Simulation summary

At the GGA-PBEsol level, Mo2CoB2 [Immm] (-0.5% biaxial strain in the (001) plane) (remark: without LO-TO splitting) shows a highest Γ-point phonon frequency of 652 cm⁻¹.
At the r²SCAN level, LaBaTe$_{2}$ [R-3m] (biaxial ε$_{∥}$ = +1%, (0001) plane) (remark: without LO-TO splitting) shows a highest Γ-point phonon frequency of 132 cm⁻¹.
At the r²SCAN level, Zn4SnTe5 [R-3m] shows a ρ of 6.758 g cm⁻³, an average nearest-neighbour interatomic distance of 2.880 Å, an a of 4.128 Å, a lattice parameter c of 50.87 Å and a Zn-site bond length averaged over the 6 nearest neighbours of 2.891 Å.
At the PET-MAD-S 1.6 (machine-learned potential) level, MgCdZn3Se5 [R3m] shows a B$_{0}$ of 54 GPa.
According to BEEF-vdW, ZrHf$_{2}$Sc$_{9}$ [Immm] has a V/N of 23.5 A^3/atom.
At the GGA-PBEsol level, Ta$_{4}$ON [I-4m2] shows a formation energy of -1.09 eV per atom.
According to HISS+SOC, wolframite InTaO4 [P2/c] has a V/N of 11.9 A^3/atom. Experimentally, InTaO4 (P2/c) has a volume of 11.98 Å³/atom (diffraction).
At the r²SCAN level, SnPd$_{2}$AgAu$_{2}$ [P-4m2] shows a V/N of 20.0 A^3/atom.